crystal, symmetry, experiment, theory, result
Au3MnLa2Ge4, P-4m2, -, r²SCAN, quadrupole coupling size (Mn) 14.7 MHz; highest NQR line (Mn) 4.40 MHz
BaAu2ZnGa, I-4m2, -, r²SCAN, quadrupole coupling size (Zn) 7.72 MHz; highest NQR line (Zn) 2.32 MHz; field gradient Vzz (Ga) -2.52 ×10²¹ V/m²; field gradient's asymmetry (Ga) 0.00; quadrupole coupling size (Ga) 10.4 MHz; highest NQR line (Ga) 5.21 MHz
Ca2ScSbO6, P21/c, -, r²SCAN, quadrupole coupling size (Sc) 2.97 MHz; highest NQR line (Sc) 0.582 MHz; field gradient Vzz (Sb) -1.39 ×10²¹ V/m²; field gradient's asymmetry (Sb) 0.79; quadrupole coupling size (Sb) 18.2 MHz; highest NQR line (Sb) 5.00 MHz
InAu4Ca, Cmcm, -, r²SCAN, quadrupole coupling size (In) 174 MHz; highest NQR line (In) 26.9 MHz
V2Cr2GaS8, Imm2, -, r²SCAN, quadrupole coupling size (Cr) 5.05 MHz; highest NQR line (Cr) 2.60 MHz; field gradient Vzz (V) 0.97 ×10²¹ V/m²; field gradient's asymmetry (V) 0.36; quadrupole coupling size (V) 1.21 MHz; highest NQR line (V) 0.257 MHz
CsLiWO4, Cc, -, r²SCAN, quadrupole coupling size (Li) 0.019 MHz; highest NQR line (Li) 0.010 MHz; field gradient Vzz (W) -1.46 ×10²¹ V/m²; field gradient's asymmetry (W) 0.79
ilmenite-type sodium niobium oxide, -, "NaNbO3 (Pmc21): quadrupole coupling 20.3 MHz (for Nb, for ⁹³Nb, by nuclear magnetic resonance)", r²SCAN, quadrupole coupling size (Nb) 38.7 MHz; highest NQR line (Nb) 6.44 MHz; field gradient Vzz (O) -1.01 ×10²¹ V/m²; field gradient's asymmetry (O) 0.99; quadrupole coupling size (O) 0.626 MHz; highest NQR line (O) 0.166 MHz
C35H33NO4S, P1, -, r2SCAN+rVV10, quadrupole coupling size (S) 6.31 MHz; highest NQR line (S) 3.16 MHz
Ir2BaB2, Fddd, -, r²SCAN, quadrupole coupling size (B) 1.12 MHz; highest NQR line (B) 0.625 MHz
K2MnCr2Se6, C2/m, -, r2SCAN+rVV10, quadrupole coupling size (Mn) 6.41 MHz; highest NQR line (Mn) 1.86 MHz; field gradient Vzz (Cr) 0.88 ×10²¹ V/m²; field gradient's asymmetry (Cr) 0.16; quadrupole coupling size (Cr) 3.18 MHz; highest NQR line (Cr) 1.60 MHz
Sc2GaBi, Cmcm, -, r²SCAN, quadrupole coupling size (Bi) 22.6 MHz; highest NQR line (Bi) 3.76 MHz
AlPt3La2Si4, P-4m2, -, r²SCAN, quadrupole coupling size (Al) 8.23 MHz; highest NQR line (Al) 2.47 MHz
Sn6CaBa2, P-3m1, -, r²SCAN, quadrupole coupling size (Ca) 1.54 MHz; highest NQR line (Ca) 0.330 MHz; field gradient Vzz (Sn) -14.1 ×10²¹ V/m²; field gradient's asymmetry (Sn) 0.73
K2CsBS3, Pmmn, -, r2SCAN+rVV10, quadrupole coupling size (K) 2.88 MHz; highest NQR line (K) 1.46 MHz; field gradient Vzz (B) 2.38 ×10²¹ V/m²; field gradient's asymmetry (B) 0.08; quadrupole coupling size (B) 2.34 MHz; highest NQR line (B) 1.17 MHz
PtPdTa2, Cmmm, -, r²SCAN, quadrupole coupling size (Pd) 77.0 MHz; highest NQR line (Pd) 23.0 MHz
Cs2ZnHfS4, Fddd, -, r2SCAN+rVV10, quadrupole coupling size (Zn) 7.32 MHz; highest NQR line (Zn) 2.20 MHz; field gradient Vzz (Hf) -8.25 ×10²¹ V/m²; field gradient's asymmetry (Hf) 0.60; quadrupole coupling size (Hf) 672 MHz; highest NQR line (Hf) 139 MHz